At the PBEsol level, the (010) surface of CaC2-II (C2/c) (8.2 Å film) shows an average nearest-neighbour interatomic distance of 1.666 Å, a film thickness (nucleus to nucleus) of 6.897 Å and a shortest interatomic distance d_min of 1.261 Å.
At the PBEsol level, LaO8Ta2Y (#3) shows a mean atomic volume of 12.8 Å^3/atom.
According to HSE06@PBE, ordered In0.5Ga0.5P0.5As0.5 (#8) has a calculated E_g of 1.19 eV.
At the WC level, the (11-20) facet of AgAl2Ni (#166) (thickness t = 4.2 Å) shows a surface formation energy of 1.65 J/m2.
According to AM05, the (001) facet of layered perovskite O4Sr2V (thickness t = 6.3 Å) has a work function of 1.13 eV.
At the rev-vdW-DF2 level, MoSeTe (#186) shows an enthalpy of formation of -0.43 eV atom⁻¹.
According to r²SCAN+rVV10, tetragonal AsFe2 has a net spin moment of 1.71 μB per atom.
Measurements on MgAg (Pm-3m) find a = 3.305 Å (CsCl type (B2)) and a density of 6.089 g/cm³ (beta', single crystal, 150 K). At the PBEsol level, B2 MgAg (Pm-3m) shows a lattice constant a of 3.283 Å, a mass density of 6.205 g/cm³, an average nearest-neighbour interatomic distance of 2.843 Å and an Ag–neighbour distance averaged over the 8 closest atoms of 2.843 Å.
According to PET-OMAD-S+D3(BJ) (machine-learned potential), a freestanding sheet of ordered In0.5Ga0.5S0.5Se0.5 (#156) (layer count 2) has a cleavage energy of 0.44 J/m2.
According to PET-OMAD-S (machine-learned potential), a freestanding sheet of ordered WTe1.5S0.5 has an enthalpy of mixing from the two-dimensional end members WTe2 and WS2 of the same structure type of 9.682 meV per atom.
At the HSE06@PBE level, the (100) facet of MgS2SeZn2 (#119) (thickness t = 6.0 Å) shows a calculated E_g of 3.16 eV.
At the PBE level, neutral Ag_{i} in Ag9BiGaIn (#143) (36-atom host supercell) shows a max. displacement of host atoms of 2.499 Å.
At the SevenNet-0+D3(BJ) (machine-learned potential) level, neutral H_{i} in ordered In0.5Ga0.5Sb (#156) (relative to the pure elements, supercell of 36 atoms) shows a formation enthalpy of 0.54 eV.
According to PBE, a neutral S vacancy (site 1 of 2) in WSSe (P-6m2) (48-atom cell, from the pure elements) (remark: doubtful: it includes the strain energy of another functional's geometry) has a formation enthalpy of 3.08 eV.
According to PBE+D3(BJ), a freestanding sheet of Bi2InSbTe6 (#6) (1-layer-thick film) has a cleavage energy of 0.46 J/m2.
In experiments on PV (P63/mmc), the formation enthalpy is -255.2 kJ/mol (298 K). According to LDA, NiAs-type PV (#194) (remark: doubtful: it includes the strain energy of another functional's geometry) has an enthalpy of formation of -0.91 eV atom⁻¹.
Experiment gives O2Sn (P42/mnm) an ionisation energy of 7.9 eV (valence band maximum relative to vacuum). At the PBEsol level, the (001) facet of scrutinyite-type O2Sn (thickness t = 13.1 Å) shows an E_vac − E_VBM of 7.33 eV.
According to MACE-MPA-0 (machine-learned potential), ordered Zr0.25Hf0.25Ti0.5O2 (#2) has an enthalpy of formation of -3.36 eV atom⁻¹.
At the r²SCAN level, Au substituting for Ru in ZrRuP (P31m) (1 in 9) (remark: doubtful: it includes the strain energy of another functional's geometry) shows a substitution energy of 1.51 eV.
According to MACE-MPA-0 (machine-learned potential), neutral V_{Mo} (site 2 of 2) in Mo2NbSe8W (#25) (relative to the pure elements, supercell of 24 atoms) (remark: doubtful: it includes the strain energy of another functional's geometry) has a formation enthalpy of 3.85 eV.
As measured, C (Fd-3m) has a volume of 5.67 Å³/atom (323 K, diffraction). At the LDA level, diamond (C) shows a mean atomic volume of 5.5 Å^3/atom.
At the WC level, the (11-20) facet of CuPt-ordered GaP0.5As0.5 (thickness t = 8.0 Å) shows an electron affinity χ of 4.12 eV.
At the WC level, ordered Sn0.6Ge0.4 (#127) shows a N(E) within ~0.2 eV of E_F of 0.489 states/eV per atom.
At the PBEsol level, the (11-20) surface of InGaPSb (P3m1) (8.4 Å film) shows an average nearest-neighbour interatomic distance of 2.488 Å, a film thickness (nucleus to nucleus) of 7.609 Å and a shortest interatomic distance d_min of 2.344 Å.